Computed values

1. AuCrSiO4 (Pnma): PBE+U magnetization M 0.43 Bohr magnetons per atom
2. Mn2PBr (P-6m2), keeping the Cu2PBr lattice: PBE magnetization M 1.57 Bohr magnetons per atom
3. MnNi2 (I4/mmm), keeping the VNi2 lattice: PBE magnetization M 0.99 Bohr magnetons per atom
4. NiAs-type CrSb (P63/mmc), at 5 GPa: PBE magnetization M 1.19 Bohr magnetons per atom
5. B2 NiMn (Pm-3m): PBEsol magnetization M 2.15 Bohr magnetons per atom
6. K3Mn2ZnF9 (P4/mmm): PBE+U magnetization M 0.00 Bohr magnetons per atom
7. K4Na2Mn2O7 (P21/c): PBE+U magnetization M 0.00 Bohr magnetons per atom
8. TiCrSe2 (P-3m1), keeping the TiCrS2 lattice: PBE (remark: doubtful) magnetization M 0.75 Bohr magnetons per atom
9. EuCaMn4P4 (P2/m), (001) in-plane biaxial strain of +1.6%: PBE magnetization M 1.52 Bohr magnetons per atom
10. 1T-FeCl2 (P-3m1): LDA (VWN) magnetization M 0.00 Bohr magnetons per atom [experimental value: FeCl2 (R-3m): saturation moment per atom 1.467 μB (single crystal, in a saturating field, 4.2 K, saturation magnetisation above the metamagnetic transition)]
11. WVO4 (Cmmm), (010) in-plane biaxial strain of +0.5%: PBE magnetization M 0.36 Bohr magnetons per atom
12. EuTiO3 (Pm-3m), at 12 GPa: PBE magnetization M 1.39 Bohr magnetons per atom [experimental value: EuTiO3 (I4/mcm) at ambient pressure: saturation moment per atom 1.386 μB (powder, in a saturating field, 1.3 K, saturation magnetisation above 1.4 T)]
13. AgFeO2 (Cmcm), uniaxial [100] strain of +1%: vdW-DF-C09 magnetization M 0.00 Bohr magnetons per atom
14. Heusler Co2MnGa (Fm-3m): r2SCAN magnetization M 1.09 Bohr magnetons per atom [experimental value: saturation moment per atom 1 μB (cubic Heusler)]
15. MgCoO2 (P4/mmm): PBEsol magnetization M 0.39 Bohr magnetons per atom
16. Mo2IrCo (P3m1): r²SCAN+rVV10 magnetization M 0.32 Bohr magnetons per atom
17. MnB12CAs (Ima2): PBE magnetization M 0.27 Bohr magnetons per atom
18. NbTi2O6 (C222): r2SCAN magnetization M 0.11 Bohr magnetons per atom
19. FePt3Ni2 (P2/m), +1.6% biaxial strain in the (001) plane, other dimensions held: PBEsol magnetization M 0.88 Bohr magnetons per atom
20. LiPbFe2F9 (C2/c): PBE+U magnetization M 0.00 Bohr magnetons per atom
21. W2Fe4ZnSn (R-3m), ferromagnetic configuration: PBE magnetization M 0.25 Bohr magnetons per atom
22. MnFe2PdNi12 (R-3m): PBE magnetization M 1.00 Bohr magnetons per atom
23. TiTaO4 (Cmmm), uniaxial [010] strain of -3%: PBE magnetization M 0.12 Bohr magnetons per atom
24. FeIr3Sn4 (R3): BLYP (remark: not the ground state) magnetization M 0.16 Bohr magnetons per atom
25. Ta3CrN4 (C2/m), 10 GPa: HSE06 magnetization M 0.00 Bohr magnetons per atom
26. Ba2ZrVS6 (P-3m1), (11-20) in-plane biaxial strain of -0.75%: PBE magnetization M 0.05 Bohr magnetons per atom
27. MnCoNi6 (C2/m): PBEsol magnetization M 1.08 Bohr magnetons per atom
28. Ba2MnReSb4 (I-4m2), uniaxial [110] strain of -0.75%: PBE magnetization M 0.33 Bohr magnetons per atom
29. FeCoB2 (P21/m), (010) in-plane biaxial strain of +2.4%: vdW-DF-C09 magnetization M 0.00 Bohr magnetons per atom
30. VO2, freestanding sheet: PBEsol (remark: doubtful) magnetization M 0.33 Bohr magnetons per atom
31. MnCoNi2 (F-43m): revPBE magnetization M 1.56 Bohr magnetons per atom
32. FeCoPtNi (Pmmm), uniaxial [001] strain of -1.6%: PBEsol magnetization M 1.40 Bohr magnetons per atom [experimental value: unstrained Fe0.25Co0.25Ni0.25Pt0.25 (alloy, Fm-3m): saturation moment per atom 1.464 μB (magnetization isotherm at 50 K)]